Computed values

ThCs₂I₂Br₄ (C2/m) | DFT-PBEsol | calculated band-gap energy: 3.63 eV
GaNiY (P6₃/mmc) | DFT (LDA) (remark: doubtful: it includes the strain energy of another functional's geometry) | heat of formation: -0.64 eV/atom
W₂TaS₄ (C2/m), in the VW₂S₄ lattice | DFT-r2SCAN | mean nearest-neighbour (NN) spacing: 2.432 Å | mean bond length between the Ta site and its 6 nearest neighbours: 2.493 Å
Sn₅Te (C2/m) | SOGGA | average volume per atom: 25.9 Å3/atom
TiW₂HfSi₄ (Pm) | optB88-vdW | calculated band-gap energy: 0.00 eV
Sn₂ZrSe₆ (P3̄m1), in the ZrPt₂Se₆ lattice | r2SCAN+D3(BJ) | mean nearest-neighbour (NN) spacing: 2.659 Å | mean bond length between the Sn site and its 6 nearest neighbours: 2.661 Å
Zr₂CTe (P6₃/mmc) | PET-MAD-S 1.6 (machine-learned potential) | average volume per atom: 18.1 Å3/atom
MgHgSn2As3P (P1) | PET-OMAD-S+D3(BJ) (machine-learned potential) (remark: without LO-TO splitting) | highest phonon wavenumber at q = 0 (without LO–TO splitting): 364 1/cm
Sc₂SbTe (R3̄m), in the Sc₂SbSe lattice | DFT-r2SCAN | lowest zone-centre optic mode frequency (negative when imaginary): 140.9 1/cm | e-ph resistivity at 300 K (I ∥ ab): 17.31 uOhm cm | 300 K lattice-scattering resistivity along c: 18.39 uOhm cm | electron-phonon mass enhancement parameter λ: 0.263 | electron mean free path λ (300 K): 8.865 nm
Li₂NaBrI₂ (I4/mmm) | r2SCAN+D3(BJ) | mean electronic dielectric constant ε_∞: 3.410 | direction-averaged n(0): 1.847 | n_e − n_o: -0.022
AlNb₄GeC₂ (P6̄m2) | DFT (LDA) | calculated band-gap energy: 0.00 eV
SnGaAgS₄ (I4̄) | DFT-r2SCAN | average volume per atom: 24.3 Å3/atom
PbZnF₆ (R3̄), +3% [11̄00] uniaxial strain | PBE0+SOC | average volume per atom: 15.5 Å3/atom; vs observed: unstrained PbZnF6 (R-3): volume 13.86 Å³/atom (diffraction)
Y₂TeSeH₂ (P6̄m2) | DFT (LDA) | conduction-band effective mass: 0.23 mₑ
CdPdTi₆ (Pm3̄) | DFT-r2SCAN | heat of formation: -0.16 eV/atom
B2 ZrRu | HSEsol | average volume per atom: 16.8 Å3/atom; vs observed: volume 17.16 Å³/atom (diffraction)
AlLuO3 (P-6m2) | SevenNet-l3i5 (machine-learned potential) | average volume per atom: 14.2 Å3/atom
Al₄CuRu₃ (Pmmm) | DFT-r2SCAN | calculated band-gap energy: 0.00 eV
Al₂Ir₂LaB (P4/mmm) | MS-PBEl | heat of formation: -0.66 eV/atom
MoV₂HfO₆ (R3) | DFT-PBEsol (remark: doubtful) | largest atomic spin magnetic moment: 1.445 μ_B
Hf₂SSe₃ (C2/m) | PET-MAD-S 1.6+D3(BJ) (machine-learned potential) | average volume per atom: 24.6 Å3/atom
LaLiNBr (R3m) | AM05 | calculated smallest direct gap: 2.439 eV
BiInCd₂O₆ (R3) | MACE-MPA-0 (machine-learned potential) | K_0: 130 GPa
Cd₂Ag₂I₅Cl (Cm) | PET-OMAD-S (machine-learned potential) (remark: doubtful: it relaxed to a cell whose proportions differ from the given one's by over 8%) | heat of formation: -0.58 eV/atom